Y5Ir2(001) surface (space group C2/c), 7.1 Å thick film
functional: v2-sregTM
electron work function: 3.22 eV

UAsS (space group P4/nmm)
functional: GGA-PBEsol
volume per atom: 19.1 Å³/atom
measured: volume 20.18 Å³/atom (diffraction)

TiS2I2 (space group P-1), 2D slab, layer count 2
functional: HISS
IP: 6.70 eV

YHfP2 (space group R-3m), (11-20) surface, 7.6 Å film
functional: r²SCAN
mean density of states in a window of roughly ±0.2 eV centred on EF: 0.403 states/eV per atom

Ba2AuCu3As4 (space group P-4m2), neutral vacant arsenic site (site 2 of 3), simulation box of 40 atoms
functional: r²SCAN
mean density of states in a window of roughly ±0.4 eV centred on EF: 0.363 states/eV per atom

Pd2Cu9Au3 (space group I4/mmm)
functional: SevenNet-l3i5 (machine-learned potential)
polycrystalline transverse sound velocity: 1.775 km s⁻¹
ΘD (elastic): 241.5 K

Zr4SnS8 (space group R-3m), neutral zirconium self-interstitial, 26-atom simulation cell, with respect to the elemental phases
functional: r²SCAN+SOC
remark: doubtful: it includes the strain energy of another functional's geometry
formation energy: -0.78 eV

Sc2NiIn(110) surface (space group P4/mmm), 4.5 Å thick film
functional: HSE
mean density of states in a window of roughly ±0.2 eV centred on EF: 0.444 states/eV per atom

Pt5S4Se5Te (space group P3m1), neutral vacant platinum site (site 2 of 5), simulation box of 45 atoms
functional: rVV10
mean density of states in a window of roughly ±0.4 eV centred on EF: 0.367 states/eV per atom

Zr2CoGa(100) surface (space group P21/m), 10.2 Å thick film
functional: GGA-PBEsol
mean density of states in a window of roughly ±0.2 eV centred on EF: 0.660 states/eV per atom

LaNiSb2 (space group P4/nmm), neutral antisite antimony on the nickel sublattice, simulation box of 32 atoms
functional: DFT-LDA
mean density of states in a window of roughly ±0.4 eV centred on EF: 0.563 states/eV per atom

ordered Hf0.4Zr0.6C (space group C2/m), carbon-site nitrogen (next to 4 Hf and 2 Zr), substituted fraction x = 1/15
functional: r²SCAN
ΔE_sub: -2.20 eV

tetragonal scheelite LuNbO4(001) surface, 5.4 Å thick film
functional: HSE
calculated energy gap: 5.93 eV

Y2Fe2Ga (space group P2/m)
functional: r²SCAN+rVV10
mean density of states in a window of roughly ±0.4 eV centred on EF: 0.816 states/eV per atom

Zr4Cu3AuAlGa3 (space group R3m)
functional: MACE-MPA-0 (machine-learned potential)
VRH shear modulus G: 42.17 GPa
aggregate Young's modulus Y (VRH): 110.8 GPa
highest zone-center phonon frequency of the computed cell: 271.1 cm^-1
enthalpy of mixing ΔH_mix from the P-43m end members Zr4Au4AlGa3 and Zr4Cu4AlGa3: 6.626 meV atom⁻¹
ν (Hill average): 0.313
polycrystalline longitudinal elastic wave velocity vl: 4.633 km s⁻¹

rhombohedral BiFeO3 (space group R3c)
functional: MS0
maximum site-projected spin moment: 3.980 μ_B
measured: ordered moment 3.9 μB (for Fe, give or take 0.2, including the spin that spreads onto neighbouring oxygen, at 5 K, by inelastic neutron scattering, on a single crystal)

Ca2Cr3O8(110) surface (space group C2/m), 15.3 Å thick film
functional: GGA-PBEsol
E_surf: 0.79 J m-2

ScRhCoIn(110) surface (space group F-43m), 4.4 Å thick film
functional: r²SCAN+rVV10
calculated energy gap: 0.00 eV

In2Al2BAs5 (space group R3m), neutral In vacancy (site 2 of 2), 40-atom cell, from the pure elements
functional: AM05
remark: doubtful: it includes the strain energy of another functional's geometry
formation energy: 1.87 eV

MgSc4Zr(101) surface (space group P4/mmm), 12.4 Å thick film
functional: rVV10
electron work function: 3.48 eV

SrCuNiF6 (space group C2), neutral copper self-interstitial, simulation box of 27 atoms
functional: r²SCAN+rVV10
calculated maximum gap around the Fermi energy: 1.521 eV
calculated gap between the highest occupied and lowest unoccupied levels: 0.000 eV

YScMn2CSi2(010) surface (space group Cm), 7.4 Å thick film
functional: r²SCAN+rVV10
mean density of states in a window of roughly ±0.2 eV centred on EF: 0.555 states/eV per atom
spin polarization near the Fermi level: -7.83 %
maximum site-projected spin moment: 2.890 μ_B

Pb2SnS3(100) surface (space group Imm2), 8.3 Å thick film
functional: DFT-LDA
EA: 3.67 eV

Ti3Ni4Si4 (space group C2/m), titanium-site zirconium (6-fold site), substituted fraction x = 1/9
functional: PBEsol+DMFT
maximum dynamically screened moment of a d shell in the paramagnetic state: 0.086 μ_B
largest unscreened (instantaneous) d-shell local moment: 1.623 μ_B

PbSn4SeTe4 (space group I4/mmm)
functional: r²SCAN
unit cell dimension a: 4.479 Å
unit cell dimension c: 31.68 Å
mass density: 6.646 g/cm3
average distance from each atom to its closest neighbor: 3.131 Å
minimum interatomic distance: 3.043 Å

Ca6NiSb2(10-10) surface (space group P-62m), 7.1 Å thick film
functional: r²SCAN
average distance from each atom to its closest neighbor: 3.055 Å
film thickness measured between the outermost atomic centers: 5.671 Å
minimum interatomic distance: 2.918 Å

Ni2Si (space group Fm-3m)
functional: PBEsol+DMFT
maximum dynamically screened moment of a d shell in the paramagnetic state: 0.066 μ_B
largest unscreened (instantaneous) d-shell local moment: 0.982 μ_B
quasiparticle mass enhancement 1/Z: 1.248

Mn3Fe2Si3 (space group P63/mcm), silicon-site bismuth, doped with 16.7% bismuth
functional: rMS-RPBEl
mean density of states in a window of roughly ±0.4 eV centred on EF: 0.565 states/eV per atom
spin polarization near the Fermi level: -32.76 %
total magnetization of the cell: 26 μ_B
maximum site-projected spin moment: 3.583 μ_B

Na2TcI6 (space group R-3), 2D slab, layer count 3
functional: rVV10
electron work function: 5.90 eV

In2V2O7(110) surface (space group C2/m), 15.4 Å thick film
functional: HSE
remark: doubtful: the cells may be in different spin or electronic states, so their differences needn't come from the stated change
EA: 5.49 eV

LaIrAl3, (100) slab, ca. 9 Å thick
functional: rVV10
remark: doubtful
mean density of states in a window of roughly ±0.2 eV centred on EF: 0.639 states/eV per atom

NaBa3BiO6 (space group R-3c), oxygen-site fluorine, substituted fraction x = 1/24
functional: GGA-PBEsol
ΔE_sub: -1.32 eV